{"formula": "In2SbAs", "sg": "I212121", "xc": "DFT (PBE)", "D_calc [g/cm^3]": 5.380, "avg. NN distance r_NN [Å]": 2.735, "cell length a [Å]": 6.420, "b [Å]": 6.423, "c-axis lattice parameter [Å]": 25.53}
{"formula": "LiAg2CuSe2", "sg": "P-6m2", "xc": "PET-OMAD-S (machine-learned potential)", "atomic volume [Å³ per atom]": 16.4}
{"formula": "CoPt2Ni3Si6", "sg": "P4mm", "case": "under biaxial strain of +0.5% in the (001) plane", "xc": "LDA (VWN)", "calculated electronic band gap [eV]": 0.00}
{"formula": "LaScGe", "sg": "I4/mmm", "xc": "DFT (PBEsol)", "softest optical mode frequency at q = 0 (negative if unstable) [cm^-1]": 70.87}
{"formula": "ordered Ga0.25In0.25Al0.5N", "sg": "P2/m", "xc": "GW (G₀W₀@PBE)", "calculated lowest direct bandgap [eV]": 2.720}
{"formula": "AsTaO4", "sg": "Cmmm", "case": "at 1.5 GPa", "xc": "DFT (PBEsol)", "cell length a [Å]": 6.713, "b [Å]": 6.866, "c-axis lattice parameter [Å]": 3.102, "D_calc [g/cm^3]": 7.430, "avg. NN distance r_NN [Å]": 2.000, "shortest center-to-vertex distance in the Ta coordination polyhedron [Å]": 1.959}
{"formula": "ordered Ga0.5Al0.5N", "sg": "P3m1", "case": "under biaxial strain of +1% in the (0001) plane", "xc": "PBEsol+D3(BJ)", "remark": "doubtful: it includes the strain energy of another functional's geometry", "E_strain [meV atom⁻¹]": -5.180}
{"formula": "Na3In2F5", "sg": "I4/mmm", "xc": "DFT (PBEsol)", "E_f [eV atom⁻¹]": -2.23}
{"formula": "PbFCl", "sg": "P4/nmm", "case": "on the lattice of BaFCl", "xc": "HSE06@PBE", "calculated electronic band gap [eV]": 4.24, "experiment": "unstrained PbFCl (P4/nmm): band gap 5.2 eV (single crystal, reflection spectroscopy)"}
{"formula": "Bi2RuFeO6", "sg": "R3", "xc": "AM05", "electronic DOS in a window of about ±0.2 eV centered on the Fermi energy [states/eV per atom]": 0.664, "electron spin polarization in an energy window around E_F [%]": 21.21, "largest atomic spin magnetic moment [μB]": 3.639}
{"formula": "Fe6CoPd", "sg": "Amm2", "case": "+2.25% shear deformation between [100] and [010]", "xc": "PW91", "net magnetic moment μ [Bohr magnetons per atom]": 2.23}
{"formula": "ZnSe (zinc selenide)", "sg": "F-43m", "case": "same cell size and shape as ZnS", "xc": "HSE06 hybrid DFT", "calculated lowest direct bandgap [eV]": 3.240, "experiment": "unstrained ZnSe (wurtzite, P63mc): band gap 2.8 eV (300 K, direct)"}